[DFT (PBE)] IrCo2 (space group P3m1): mean atomic volume = 12.4 Å³ per atom
[DFT (LDA)] cubic Cs2Te (space group Fm-3m, #225): mean atomic volume = 53.7 Å³ per atom
[DFT (PBE)] monoclinic AlB5P6 (space group Cm, #8), -1.6% [100] uniaxial strain: maximum distance from P to its first-shell neighbors = 2.255 Å, strain averaged over the two transverse directions = 0.262 %
[SevenNet-0 (machine-learned potential)] monoclinic SnGeSi2O8 (space group C2, #5): G_H = 23.85 GPa, Young's modulus (Voigt–Reuss–Hill average) = 49.24 GPa, ν_VRH = 0.032, speed of sound (longitudinal, polycrystalline) = 3.937 km/s, S-wave velocity of the polycrystalline material = 2.737 km/s, Debye temperature Θ_D from the average sound velocity = 349.2 K
[SevenNet-l3i5 (machine-learned potential)] orthorhombic Co4Pd (space group Cmcm, #63), +3% strain along [100], no Poisson relaxation: strain energy = 8.912 meV per atom, axial stress under uniaxial loading (tensile positive) = 7.522 GPa
[DFT (PBEsol)] monoclinic Mg3S2Se (space group Cm, #8) (remark: doubtful): direction-averaged hole mass m_h (harmonic mean) = 0.767 m_e
[DFT (PBE)] hexagonal BaPtPb (space group P-6m2, #187): E_form = -0.60 eV/atom
[DFT (PBE)] WC-type HfN: mean atomic volume = 12.0 Å³ per atom [expt.: HfN (Fm-3m): volume 11.53 Å³/atom (diffraction)]
[TPSS] Sc3BN4 (space group R-3m) (remark: doubtful: the gap is so narrow that the bands may be crossed or inverted): calculated E_gap = 0.02 eV
[DFT (LDA)] AuGaSeTe (space group P-6m2) (remark: doubtful: it includes the strain energy of another functional's geometry): E_form = 0.08 eV/atom
[PBE+D3(BJ)] rhombohedral NbReS4 (space group R3m, #160), at 1.5 gigapascals: mean atomic volume = 16.9 Å³ per atom
[Stillinger-Weber (force field)] Zn3SeTe2 (space group I-4m2), -1.2% uniaxial strain along [001]: mean atomic volume = 26.4 Å³ per atom
[rSCAN] cubic CoPt (space group Pm-3m, #221), at 4 gigapascals (remark: doubtful: it includes the strain energy of another functional's geometry): enthalpy relative to the P-6m2 phase = 48.52 meV per atom
[DFT (PBEsol)] cubic Sr2TiSnO6 (space group Fm-3m, #225), (001)-plane biaxial strain: +2%, cell clamped out of plane (remark: doubtful): electron effective mass = 2.97 m_e
[DFT (PBEsol)] monoclinic Ge2Bi2Te5 (space group Cm, #8), -1% [010] uniaxial strain: mean atomic volume = 31.1 Å³ per atom
[EAM (force field)] Fe4Co3Pt (space group P4/mmm) (remark: doubtful: it relaxed to a cell whose proportions differ from the given one's by over 8%): min. optical phonon freq. at Γ (imag. as negative) = 81.44 cm-1